Calculated properties

Measurements on unstrained AgTlTe (Pnma) find a volume of 27.44 Å³/atom (diffraction). We ran HSE on AgTlTe (Pnma) (+0.8% biaxial strain in the (001) plane) and found that its volume is 28.9 Å³/atom.